Computed values

Crystal  Symmetry  System  Method  Remark  Average volume per atom [A^3/atom]  experiment
NaCaLaBr6  P3  -  r²SCAN  -  28.3  -
tetragonal Sr₂Pt₃AuGa₄  P4̄m2  +1% biaxial strain in the (001) plane  MACE-MPA-0 (machine-learned potential)  -  20.9  -
monoclinic Cd₂As₃I  C2/c  +2% biaxial strain in the (010) plane  GGA-PBEsol  -  26.9  unstrained Cd2As3I (C2/c): volume = 26.35 Å³/atom (diffraction)
hexagonal CdGa₂HfO₆  P6̄m2  -  GGA-PBEsol  -  12.7  -
V2TaGe6  C222  -  MACE-MPA-0 (machine-learned potential)  -  15.3  -
hexagonal HfZrSiP  P6̄m2  -  LDA  -  18.1  -
trigonal BaFeS₂O₈  P3̄m1  +0.75% uniaxial strain along [0001]  GGA-PBEsol  -  14.3  -
rhombohedral Al₇P₂As₃Bi₂  R3m  +0.8% biaxial strain in the (0001) plane  SevenNet-0 (machine-learned potential)  -  25.1  -
trigonal Mg₂CdZnS₄  P3m1  -1.2% biaxial strain in the (0001) plane  MACE-MPA-0 (machine-learned potential)  -  22.9  -
rhombohedral elemental antimony  R3̄m  -  HSE06+D3(BJ)  -  28.5  volume = 29.99 Å³/atom (78 K, diffraction)
tetragonal CdHg₄Se₅  I4̄  -  revTPSS  -  29.8  -
orthorhombic PdPt  Cmmm  -  r²SCAN  -  15.3  -
cubic wolfram  Pm3̄n  -  SevenNet-l3i5 (machine-learned potential)  -  16.5  volume = 16.42 Å³/atom (diffraction)
monoclinic Ti₃ZrS₃Se₅  Cm  at 8 GPa  GFN1-xTB (tight binding)  doubtful: it relaxed to a cell whose proportions differ from the given one's by over 8%  17.1  -
Ba2ZnAsBi  Cmc21  -  GGA-PBEsol  -  33.3  -
orthorhombic ScFeC₂  Amm2  -  HSE  doubtful  10.6  -